Ba2P (Pnnm) | WC | formation energy per atom -0.8 eV/atom
D03 Fe3Ge, +2% equibiaxial strain in (110) | PBEsol | electronic density of states near the Fermi level (within about 0.2 eV) 0.786 states/eV per atom | average Fermi velocity 2.799 10⁵ m/s | spin polarization around the Fermi energy -20.92 % | maximum spin magnetic moment on a single atom 2.577 Bohr magnetons | E(ε) − E(0) 10.97 meV per atom | mean in-plane normal stress in the tension-positive convention 7.187 GPa; vs measured: unstrained Fe3Ge (Pm-3m): ordered moment 2.2 μB (for Fe, by magnetisation measurements)
MnNi3S4 (P-43m), -2.25% biaxial strain in the (110) plane | LAK | electronic density of states near the Fermi level (within about 0.2 eV) 0.574 states/eV per atom
Na2PbSnCl6 (R3) | PET-OMAD-S (machine-learned potential) (remark: without LO-TO splitting) | highest optical phonon frequency at Γ 222 cm-1
Y3Mg (Pm-3m), cell parameters taken from Y3Al | r2SCAN | theoretical band gap 0.0 eV
HgMoO4 (C2/c), uniaxial [100] strain of +1.6% | r2SCAN | lowest zone-centre optic mode frequency (negative when imaginary) 64.46 cm-1 | ε_∞ (isotropic average) 5.056 | zero-frequency electronic refractive index (directional average) 2.248
Ba2CaSiO5 (P-42m) | TM | mean atomic volume 17 Å3/atom
Pt3SSe2Te3 (P3m1) | rev-vdW-DF2 (remark: doubtful) | electronic density of states near the Fermi level (within about 0.2 eV) 0.319 states/eV per atom